Crystal	Space group	System	Functional	Remark	Result	measured
Zr₈N₅ (100) surface	P-4m2, no. 115	-	r2SCAN+rVV10	-	surface energy 1.90 J/m²	-
MgO	Pm-3m, no. 221	-	r2SCAN+rVV10	-	volume 8.9 Å³ per atom	MgO (Fm-3m): volume 9.35 Å³/atom (300 K, diffraction)
Ca₂Ni₃O₈	C2/m, no. 12	-	r2SCAN+U	-	volume 11.0 Å³ per atom	-
La₂S₃ (101) surface	Pnma, no. 62	-	r2SCAN meta-GGA	on (101), next to La and S	energy of H2's fragments side by side in r2SCAN -0.24 eV	-
Sr2SmNbO6	P21/c	-	r2SCAN meta-GGA	-	volume 14.5 Å³ per atom	-
SnTaNbO₆	Cc, no. 9	-	r2SCAN meta-GGA	-	net magnetic moment 0.00 μB per atom	-
LaPd₂Ge₃	I4/mmm, no. 139	-	revTPSS	-	density 8.18 g/cm³; states at Fermi level 0.52 per eV per atom	-
post-spinel NaV₂O₄ (010) surface	-	-	r2SCAN meta-GGA	-	adsorption energy of whole H2 in r2SCAN -0.10 eV	-
Nowotny–Juza LiZnN	-	Hᵢ	a hydrogen-like model (on r2SCAN+rVV10's band mass)	a hydrogen-like estimate	defect's deepest level by HSE06, from the nearer band edge 0.01 eV; interstitial hydrogen's donor level below the conduction-band bottom, by HSE06 0.01 eV	-
InMo₆Se₄S₄	P1, no. 1	-	r2SCAN+rVV10	-	bulk modulus 69 GPa	-
η-carbide-type Ti₄Ni₂O (100) surface	-	-	BEEF-vdW, on RPBE's structures	-	adsorption energy of H by BEEF-vdW -0.89 eV; adsorption energy of Cl by BEEF-vdW -2.75 eV; adsorption energy of H less that of Cl by BEEF-vdW 1.86 eV	-
CeZnGe (10-14) surface	P6₃/mmc, no. 194	-	RPBE	on (10−14), C next to Zn, O to Ce	barrier to splitting adsorbed CO2 in RPBE 0.66 eV	-